Calculated properties

Hg$_5$S$_4$Se (I4/mmm, no. 139) by DFT-PBEsol → density of states N(E) averaged over approximately E$_F$ ± 0.2 eV 0.463 states/eV per atom, G$_{VRH}$ 22.54 GPa, Young's modulus E in the Hill approximation 61.69 GPa, elastic constant C$_{11}$ 110.6 GPa, elastic constant C$_{12}$ 63.70 GPa, elastic constant C$_{13}$ 63.13 GPa
BaZn3Ga (I4mm) by PET-OMat-S (machine-learned potential) → bulk modulus B 42 GPa
BaMn$_2$PAs (I4mm, no. 107) by DFT-HSE06 (remark: doubtful: it relaxed to a cell whose proportions differ from the given one's by over 8%) → density of states N(E) averaged over approximately E$_F$ ± 0.2 eV 0.115 states/eV per atom, spin polarization P close to the Fermi level -14.03 %, G$_{VRH}$ 23.57 GPa, Young's modulus E in the Hill approximation 60.33 GPa, elastic constant C$_{11}$ 112.4 GPa, elastic constant C$_{12}$ 17.64 GPa
Cd3Cu (Pmm2) by DFT-HSE06 → bulk modulus B 67 GPa
SnPtS$_3$Te (Pm, no. 6) by PET-OMat-S+D3(BJ) (machine-learned potential) (remark: doubtful: it relaxed to a cell whose proportions differ from the given one's by over 8%) → V/N 21.9 Å3/atom
MgSc2Au (P4/mmm) by DFT-PBEsol → volumetric mass density 6.345 g/cm3, mean nearest-neighbour distance 2.950 Å, lattice parameter along the a axis 3.469 Å, c-axis length 6.766 Å, mean distance d$_{avg}$ of the 8 nearest atoms from the Au site 2.918 Å
MoNi5 (P-62m) by DFT-HSE06 → V/N 11.1 Å3/atom
IBrCl$_2$ (P$\bar{1}$, no. 2) by vdW-DF3-opt2 → calculated minimum vertical band gap 1.256 eV
ordered Rb0.5K1.5O (No. 115) by optPBE-vdW → V/N 23.5 Å3/atom
Ba$_2$TiSnO$_6$ (C2/m, no. 12), at the lattice parameters of Ba$_2$PbSnO$_6$ by DFT-PBEsol (remark: without LO-TO splitting) → top zone-centre optical mode 614 cm-1
Sr$_3$Sc$_2$O$_5$S (P4/mmm, no. 123), +0.75% (001) biaxial strain by AM05 → V/N 16.2 Å3/atom
TiCr$_2$CN$_2$ (P3m1, no. 156) by DFT-r2SCAN (remark: without LO-TO splitting) → top zone-centre optical mode 778 cm-1
Mg$_2$AgInS$_4$ (Cm, no. 8) by DFT-r2SCAN → formation energy per atom -1.09 eV/atom
NaAlSe$_2$S (Cm, no. 8), at the lattice parameters of NaTlSe$_2$S by HSEsol → calculated energy gap 1.10 eV
Hf$_2$TiRu$_3$Fe$_3$Ge$_3$ (Imm2, no. 44) by DFT-PBEsol → V/N 13.5 Å3/atom
Cd2SnGeAs4 (I-4) by DFT-PBEsol → Γ-point frequency of the computational cell's topmost phonon branch 249.4 cm-1, formation energy referenced to the I$\bar{4}$2d phases of CdSnAs$_2$ and CdGeAs$_2$ 2.949 meV/atom
Y$_2$InSc$_3$O$_6$ (C2/m, no. 12) by AM05 → density of states N(E) averaged over approximately E$_F$ ± 0.4 eV 0.352 states/eV per atom
In$_4$Co (I4/m, no. 87), at the lattice parameters of Mg$_4$Co by DFT-PBEsol (remark: without LO-TO splitting) → top zone-centre optical mode 205 cm-1
Mg$_4$CdZnO$_6$ (P$\bar{3}$m1, no. 164) by DFT-PBEsol → Debye characteristic temperature from elastic data 640.2 K
Mg$_3$Zn$_3$S$_2$Te$_4$ (P1, no. 1) by r²SCAN+rVV10 (remark: doubtful) → hole effective mass (harmonic mean over directions) 0.636 m0
Mn$_3$Fe$_5$ (R32, no. 155) by DFT-HSE06 → calculated energy gap 0.00 eV
Ta$_2$WMo$_2$ (I4mm, no. 107) by DFT-r2SCAN → basal-plane resistivity due to electron-phonon scattering at 300 K 4.907 micro-ohm cm, phonon-limited resistivity along the c axis at 300 K 6.902 micro-ohm cm, λ$_e$-ph 0.251, electron mean free path at 300 K 17.16 nm
Hg$_2$Be$_2$SSe$_3$ (P3m1, no. 156) by PET-OMAD-S (machine-learned potential) → V/N 21.6 Å3/atom
beta-HgS (F-43m) by SCAN+rVV10 → V/N 25.5 Å3/atom [experimental value: volume 25.05 Å³/atom (diffraction)]